DFT results

## Co9Zr2Hf in R-3m, -2% biaxial strain in the (0001) plane
r2SCAN meta-GGA results
cell parameter a: 4.630 Å
c-axis lattice parameter: 23.85 Å
crystallographic density Dx: 10.03 g cm⁻³
⟨dNN⟩: 2.419 Å
minimum first-shell distance around Hf: 2.673 Å
longest center-to-vertex distance in the Hf coordination polyhedron: 3.275 Å

## In2AlMnCa in P4/mmm
PBEsol+SOC results
remark: not the ground state; doubtful
density of states within about 0.2 eV of the Fermi energy: 0.384 states/eV per atom

## UAg2F6 in P-62m
HSE06 hybrid DFT results
me*: 0.55 m_e

## Ag3AsO3 in R3c, +0.75% biaxial strain in the (0001) plane
MACE-MPA-0+D3(BJ) (machine-learned potential) results
strain energy: 0.476 meV atom⁻¹
mean in-plane stress σ∥ (positive = tensile): 0.700 GPa

## CAsF5N2OSe2 in P2_1/c
rVV10 results
remark: doubtful
hole eff. mass (directional harmonic avg.): 5.056 m_e

## CuTiB in Cmcm
RPA@r2SCAN results
total energy with respect to the P-3m1 structure: -163.9 meV atom⁻¹

## Ga2Al4N3P3 in Cm, +1% biaxial strain in the (100) plane
HSE06 hybrid DFT results
V/N: 15 Å^3/atom

## GaSnInF6 in P3
r2SCAN+rVV10 results
hole eff. mass (directional harmonic avg.): 3.294 m_e

## FePdS2 in P-6m2, -2% uniaxial strain along [0001]
DFT-LDA results
remark: doubtful
V/N: 14 Å^3/atom

## NiCuRh8 in P4/mmm, at 16 GPa
DFT-LDA results
calculated energy band gap: 0.0 eV

## MnSiN2 in R-3m
r2SCAN meta-GGA results
remark: not the ground state
calculated energy band gap: 0.0 eV
observed: MnSiN2 (Pna21): band gap 3.5 eV (powder, diffuse reflectance)

## Al2BN2P in P3m1
BLYP results
remark: doubtful: it includes the strain energy of another functional's geometry
ΔHf: -0.7 eV/atom

## Co8Fe in I4/mmm, -1% uniaxial strain along [100]
DFT (PBEsol) results
magnetic moment per atom: 1.7 μ_B/atom

## WLa4As2Te in P2/m
PET-MAD-S 1.6 (machine-learned potential) results
remark: without LO-TO splitting
highest Γ-point phonon frequency: 159 cm⁻¹

## YSe in Fm-3m, on the lattice of YPo
DFT-LDA results
remark: without LO-TO splitting
highest Γ-point phonon frequency: 112 cm⁻¹

## ordered W0.5Mo0.5O3, isolated sheet, +1% biaxial strain in its plane
PBE0@PBE results
remark: doubtful
electron affinity (EA): 6.6 eV